First-principles data

formula	space group	method	remark	result	measured
Ti4BaO9	Pmmn	r2SCAN+D4	-	lattice parameter a 3.778 Å; lattice constant b 14.542 Å; length of lattice vector c 6.306 Å	a = 3.794, b = 14.527, c = 6.293 Å (on the paper's own axes)
L21 SnMnNi2	-	revPBE	-	lattice parameter a 6.104 Å	a = 6.048 Å (L2_1 (Heusler))
B2 ScAg	Pm-3m	PBE+D3	-	lattice parameter a 3.383 Å	a = 3.412 Å (diffraction)
Cs2HfF6	P-3m1	r2SCAN+rVV10	-	lattice parameter a 6.320 Å; length of lattice vector c 4.887 Å	a = 6.39, c = 5 Å (diffraction)
B2 RuHf	-	HSE06+D3	-	lattice parameter a 3.190 Å	a = 3.233 Å (diffraction)
chalcopyrite ZnGeAs2	I-42d	DFT-PBEsol	-	lattice parameter a 5.657 Å; length of lattice vector c 11.182 Å	a = 5.672, c = 11.153 Å (chalcopyrite, 298 K)
rock-salt LaTe	-	r2SCANh	-	lattice parameter a 6.482 Å	a = 6.429 Å (diffraction)
CeNaP2Se6	P21/c	DFT-PBEsol	-	lattice parameter a 12.133 Å; lattice constant b 7.687 Å; length of lattice vector c 11.587 Å; β angle 112.02 deg	-
K2B4O7	P-1	r2SCAN+rVV10	-	lattice parameter a 6.471 Å; lattice constant b 9.486 Å; length of lattice vector c 10.346 Å; interaxial angle alpha 89.53 deg; β angle 77.18 deg; unit-cell parameter γ 78.70 deg	-
C15 TaV2	Fd-3m	revPBE	-	lattice parameter a 7.166 Å	a = 7.16 Å (diffraction)
KVO3	Pbcm	revPBE+D3	-	lattice parameter a 5.257 Å; lattice constant b 10.711 Å; length of lattice vector c 5.700 Å	a = 5.176, b = 10.794, c = 5.68 Å (diffraction, on the paper's own axes)
NiLa3	Pnma	r2SCANh	-	lattice parameter a 7.142 Å; lattice constant b 10.494 Å; length of lattice vector c 6.689 Å	-
Ga5Ba4LiSe12	P-421c	r2SCAN+rVV10	-	lattice parameter a 13.612 Å; length of lattice vector c 6.525 Å	a = 13.591, c = 6.515 Å (93 K, diffraction)
PtTe	R-3m	HSE06+D3	-	lattice parameter a 3.924 Å; length of lattice vector c 19.203 Å	a = 3.953, c = 19.794 Å (single crystal, 200 K, single-crystal X-ray diffraction)
wurtzite ZnS	P63mc	RPBE	-	lattice parameter a 3.895 Å; length of lattice vector c 6.379 Å	a = 3.814, c = 6.257 Å (wurtzite)
vysotskite (PdS)	P42/m	DFT (r2SCAN)	-	lattice parameter a 6.478 Å; length of lattice vector c 6.631 Å	a = 6.429, c = 6.608 Å (PdS type, tP16)
AgTi2	I4/mmm	DFT (r2SCAN)	-	lattice parameter a 2.936 Å; length of lattice vector c 11.887 Å	a = 2.95 Å (MoSi2 type (C11b))
β-MoMgO4	-	DFT-PBE	-	lattice parameter a 10.408 Å; lattice constant b 9.425 Å; length of lattice vector c 7.098 Å; β angle 106.40 deg	-
Tl2Te3	Cc	DFT-PBE	-	lattice parameter a 12.135 Å; lattice constant b 6.881 Å; length of lattice vector c 10.377 Å; β angle 120.82 deg	-
alpha-Li3BO3	-	revPBE+D3	-	lattice parameter a 3.185 Å; lattice constant b 9.109 Å; length of lattice vector c 8.238 Å; β angle 100.47 deg	-
FeB-type YNi	Pnma	DFT (r2SCAN)	-	lattice parameter a 7.210 Å; lattice constant b 4.079 Å; length of lattice vector c 5.476 Å	a = 7.156, b = 4.124, c = 5.515 Å (diffraction, on the paper's own axes)
RbPSe6	Pca21	vdW-DF3-opt2	-	lattice parameter a 11.812 Å; lattice constant b 6.762 Å; length of lattice vector c 11.193 Å	a = 11.776, b = 6.858, c = 11.46 Å (293 K, diffraction, on the paper's own axes)
SnP2S6	R3	revPBE	it relaxed far from the starting structure	lattice parameter a 6.237 Å; length of lattice vector c 27.221 Å	a = 5.999, c = 19.424 Å (layered rhombohedral R3, hexagonal setting)
AgHf	P4/nmm	revTPSS	-	lattice parameter a 3.396 Å; length of lattice vector c 6.532 Å	-